| formula | space group | system | experiment | method | remark | result |
|---|---|---|---|---|---|---|
| Bi2AsS | R-3m | (11-20) facet, 4.0 Å film | - | r²SCAN+SOC | doubtful: it includes the strain energy of another functional's geometry | γ_surf 0.2 J/m^2 |
| V5Cr | P63/mmc | - | - | SevenNet-0 (machine-learned potential) | - | atomic volume 13 A^3/atom |
| beryllium mercury lead sulfide (BeHgPb2S4) | P-42m | - | - | r²SCAN | - | mass density 5.915 g/cm^3; mean nearest-neighbor separation 2.382 Å; a-axis lattice constant 5.785 Å; cell parameter along the c axis 6.310 Å; avg. distance from Hg to its 4 NNs 2.602 Å; avg. distance from Pb to its 4 NNs 2.836 Å |
| Ca5RhPd4 intermetallic | P4/mmm | (1 1 0) facet, 7.4 Å film | - | r²SCAN | doubtful | electronic density of states near the Fermi level (within about 0.2 eV) 0.380 states/eV per atom |
| scandium rhodium cobalt carbide (ScRh2CoC) | P4/mmm | - | - | mTASK | - | electronic density of states near the Fermi level (within about 0.4 eV) 0.313 states/eV per atom |
| MgY2Pd3 intermetallic | P4/mmm | - | - | LDA | - | electronic density of states near the Fermi level (within about 0.4 eV) 0.476 states/eV per atom |
| strontium silver telluride (SrAg2Te2) | P-3m1 | (10-11) facet, 10.6 Å film | - | r²SCAN | - | ionization potential 4.6 eV |
| TaW3Se6Te2 | Pmm2 | bismuth at the selenium position (site 1 of 3), 2.78% Bi | - | r²SCAN+D3(BJ) | - | a-axis lattice constant 3.404 Å; b-axis length 13.32 Å; cell parameter along the c axis 5.902 Å; average of the 3 shortest interatomic distances from the doping site 2.838 Å; relative change in volume per atom 0.546 % |
| TaSiP | P4/nmm | - | - | GGA-PBEsol | without LO-TO splitting | highest Γ-point phonon frequency 474 1/cm |
| LiSrBi intermetallic | Pnma | neutral bismuth vacancy defect, 24-atom cell | - | TPSS | - | net spin magnetic moment per cell 0.921 Bohr magnetons; largest atomic spin magnetic moment 0.027 Bohr magnetons |
| La2Pd6Al intermetallic | R-3m | (0001) facet, 17.4 Å film | - | GGA-PBEsol | - | workfunction 4.4 eV |
| cadmium niobium oxide (CdNb2O6) | C2/m | - | - | GGA-PBEsol | - | ε(0) 17 |
| indium gallium antimonide (In5GaSb6) | P1 | lead at the indium position (site 2 of 3), 1 in 15 | - | HSE06 | doubtful: it includes the strain energy of another functional's geometry | energy of substitution 1.0 eV |
| MgIr2In intermetallic | Fm-3m | neutral indium vacancy defect, 32-atom cell, from the pure elements | - | r²SCAN | doubtful | formation enthalpy 4.4 eV |
| Fe2Pt3 intermetallic | Fdd2 | - | - | r²SCAN | - | electronic density of states near the Fermi level (within about 0.2 eV) 0.641 states/eV per atom; spin polarization near the Fermi level -50.29 %; largest atomic spin magnetic moment 3.396 Bohr magnetons |
| Sr5Pd2Sn intermetallic | Fmmm | - | - | LDA | - | electronic density of states near the Fermi level (within about 0.4 eV) 0.565 states/eV per atom |
| magnesium rhodium cobalt carbide (MgRhCo2C) | P4/mmm | - | - | PBEsol+DMFT | - | largest screened d-shell local moment in the paramagnetic phase 0.475 Bohr magnetons; largest instantaneous d-electron local moment 1.460 Bohr magnetons |
| copper manganese selenide (CuMn2Se4) | I41/amd | platinum at the manganese position, 1 in 8 | - | PBEsol+DMFT | - | largest screened d-shell local moment in the paramagnetic phase 3.778 Bohr magnetons; largest instantaneous d-electron local moment 3.926 Bohr magnetons |
| tin selenide (Sn5Se6) | C2/m | (0 1 0) facet, 6.1 Å film | - | LDA | doubtful | workfunction 4.7 eV |
| β-NaGaO2 | - | (0 1 0) facet, 7.2 Å film | - | BEEF-vdW | - | ionization potential 6.1 eV |
| CaPd2InGa intermetallic | P4/nmm | (1 0 0) facet, 4.3 Å film | - | PET-OMat-S (machine-learned potential) | - | γ_surf 0.8 J/m^2 |
| Ba3Sc2Bi4 intermetallic | C2/m | neutral bismuth vacancy defect (6-fold site), 27-atom cell | - | GGA-PBEsol | - | net spin magnetic moment per cell 2.998 Bohr magnetons; largest atomic spin magnetic moment 0.665 Bohr magnetons |
| hafnium zirconium nitride (Hf2Zr2N3) | P-1 | neutral zirconium vacancy defect, 28-atom cell, from the pure elements | - | GGA-PBEsol | - | formation enthalpy 3.5 eV |
| rubidium scandium telluride (RbScTe2) | R-3m | (11-20) facet, 4.3 Å film | - | GGA-PBEsol | - | E_vac − E_CBM 3.1 eV |
| Pd2NiAu intermetallic | R-3m | (11-20) facet, 5.5 Å film | - | AM05 | - | net magnetization 0.3 μB per atom |
| Ti3Fe4Ga | P4/mmm | (110) surface, 4.1 Å film | - | MACE-MPA-0 (machine-learned potential) | - | γ_surf 2.0 J/m^2 |
| Ta5W4Mo | P4/mmm | Hf substituting for Ta (site 3 of 3), 1 in 20 | - | SG4 | doubtful: it includes the strain energy of another functional's geometry | energy of substitution 0.6 eV |
| La2ScFeO6 | P-1 | neutral Li interstitial, 30-atom cell | - | GGA-PBEsol | not the ground state; doubtful | computed largest gap near E_F 0.846 eV |
| Ti3C2N | Immm | (0 1 0) facet, 10.6 Å film | - | r²SCAN-L | doubtful: it includes the strain energy of another functional's geometry | γ_surf 1.6 J/m^2 |
| Co3CuNi intermetallic | Cm | - | - | LDA | doubtful: it includes the strain energy of another functional's geometry | Co4Ni–Cu4Ni mixing energy (I4/m endmembers as reference) 68.27 meV atom⁻¹ |
| TiCoNiZn intermetallic | F-43m | iridium at the cobalt position, 1 in 8 | - | MVS | - | electronic density of states near the Fermi level (within about 0.4 eV) 0.536 states/eV per atom; spin polarization near the Fermi level 24.51 % |
| Mg2SiO4 | P-3m1 | - | Mg2SiO4 (Pnma): optical gap = 8.4 eV (optical absorption and reflectivity) | LDA | - | computed largest gap near E_F 4.741 eV; computed gap between the highest occupied and lowest unoccupied levels 4.741 eV |